RbBe2BO3F2 (R32), under biaxial strain of -1.2% in the (0001) plane
functional: DFT-r2SCAN
calculated Eg^dir: 6.691 eV
experiment: unstrained RbBe2BO3F2 (R32): optical gap = 8.18 eV (UV absorption edge)

ordered Cd0.5Zn0.5Te (P-4m2)
functional: PBE0@PBE
calculated Eg^dir: 2.399 eV